Computed values

Tl2NbO3F [I4mm], -1.5% uniaxial strain along [100]
functional: DFT-PBEsol
remark: doubtful
effective mass of electrons: 0.44 mₑ

ordered PbS0.5Te0.5 [C2/m]
functional: DFT (r2SCAN)
mass per unit volume: 7.808 g/cm3
average nearest-neighbor distance: 3.060 Å
lattice constant a: 14.75 Å
unit-cell edge length b: 4.415 Å
length of lattice vector c: 7.602 Å
conventional unit cell angle β: 99.47 deg

Cu2Sb-type MnAlGe [P4/nmm], -0.75% biaxial strain in the (001) plane
functional: HISS
magnetization M: 1.08 μ_B/atom
expt.: unstrained MnAlGe (Cu2Sb type, P4/nmm): saturation moment per atom 0.567 μB (spontaneous moment)

ordered Hf0.5Ti0.5O2 [P-4m2]
functional: MS2
remark: doubtful
effective mass of electrons: 1.16 mₑ

Ca2AlNbO6 [Fm-3m], on the lattice of Sr2AlNbO6
functional: hybrid DFT (HSE06)
Voigt-Reuss-Hill Poisson ratio ν_VRH: 0.241
longitudinal sound velocity vl (polycrystalline): 8.319 km/s
transverse acoustic velocity vT in polycrystalline form: 4.861 km/s
elastic-constant Debye temperature TD: 706.2 K

C6H8N2 [P21/c], at 1.5 GPa
functional: r²SCAN+D3(BJ)
lattice constant a: 5.232 Å
unit-cell edge length b: 4.734 Å
length of lattice vector c: 10.44 Å
mass per unit volume: 1.445 g/cm3
average nearest-neighbor distance: 1.149 Å
smallest first-neighbour distance of nitrogen: 1.330 Å

Ti2MoSn [P42/mmc]
functional: hybrid DFT (HSE06)
near-Fermi-level density of states (DOS, window half-width ≈ 0.4 eV): 1.021 states/eV per atom

Mg2Zn3S4Te [R3m]
functional: DFT (LDA)
calculated smallest direct gap: 0.200 eV

UReB3 [P63/mmc]
functional: MACE-MPA-0 (machine-learned potential)
V/N: 11.5 Å³ per atom
expt.: volume 11.40 Å³/atom (diffraction)

Cu2CdSnTe4 [Pmm2]
functional: DFT-PBEsol
mass per unit volume: 6.128 g/cm3
average nearest-neighbor distance: 2.604 Å
lattice constant a: 4.392 Å
unit-cell edge length b: 8.743 Å
length of lattice vector c: 6.129 Å
average Te-site bond length (4 nearest neighbors): 2.681 Å
expt.: Cu2CdSnTe4 (monoclinic): density 6.14 g/cm³

Ba2AuCuP2 [P-6m2], at 6 GPa
functional: hybrid DFT (HSE06)
near-Fermi-level density of states (DOS, window half-width ≈ 0.2 eV): 0.086 states/eV per atom

Hf3WS6Se2 [C2/m]
functional: r²SCAN+rVV10
near-Fermi-level density of states (DOS, window half-width ≈ 0.4 eV): 0.320 states/eV per atom

CrCo2Te4 [C2/m], on the lattice of CrRh2Te4
functional: hybrid DFT (HSE06)
highest spin moment of any atom: 3.473 Bohr magnetons

InGaSe2 [Fd-3m]
functional: DFT-PBEsol
longitudinal sound velocity vl (polycrystalline): 3.546 km/s
transverse acoustic velocity vT in polycrystalline form: 1.669 km/s
elastic-constant Debye temperature TD: 198.7 K

Y5NiSe4 [I4/m], +2.4% biaxial strain in the (001) plane
functional: HISS
V/N: 24.6 Å³ per atom

ordered W0.5Mo0.5S3 [P3m1]
functional: DFT (r2SCAN)
formation energy: -0.12 eV/atom